Simulation summary

* bcc elemental antimony: PBE+D3(BJ) calculated density 7.847 g cm⁻³, average distance from each atom to its closest neighbor 3.223 angstrom, a-axis length 3.721 angstrom, minimum nearest-neighbour distance for Sb 3.223 angstrom; vs experiment: Sb (hexagonal, R-3m): density 6.69 g/cm³ (293 K)
* zinc(II) selenide, +1% biaxial strain parallel to (001): GGA-PBE (remark: without LO-TO splitting) highest-frequency Γ mode without LO–TO splitting 193 1/cm; vs experiment: unstrained ZnSe (zinc blende, F-43m): highest zone-centre phonon 205 cm⁻¹ (powder, 300 K, Raman scattering)